Calculated properties

SnS2 [R-3m], +1.5% biaxial strain parallel to (10-10); rev-vdW-DF2; theoretical band gap: 1.07 eV [lab value: unstrained SnS2 (berndtite, P-3m1): band gap 2.1 eV]
gamma-La, at 2 GPa; hybrid DFT (HSE06); theoretical band gap: 0.00 eV [lab value: La (γ, Im-3m) at ambient pressure: band gap 0 eV (metallic, no gap)]
SiGe [P3m1]; DFT (r2SCAN); theoretical band gap: 0.71 eV [lab value: Si0.5Ge0.5 (alloy, amorphous): optical gap 1.45 eV (film, hydrogenated a-Si,Ge:H, about 50 at.% Ge, glow discharge, Tauc plot)]
GaNbO4 [P1], P1 ordering, 65% unlike pairs; LC-ωPBE; theoretical band gap: 9.73 eV
C54 RuAl2, under uniaxial strain of +1.2% in the [010] direction; AM05 (remark: doubtful: the gap is so narrow that the bands may be crossed or inverted); theoretical band gap: 0.07 eV [lab value: unstrained RuAl2 (Fddd): band gap 0.3 eV (polycrystal, 95% dense, Arrhenius fit of resistivity above 500 K)]
Ca2V3O8 [C2/m], +1.5% biaxial strain parallel to (001); hybrid DFT (HSE06); theoretical band gap: 2.56 eV
Li2InNiF8 [Cmmm], at 3 GPa; HSE12; theoretical band gap: 4.06 eV
InSiTe3 [P-31m], (0001) plane strained biaxially by +1%, remaining dimensions unchanged; r2SCAN+D4; theoretical band gap: 0.75 eV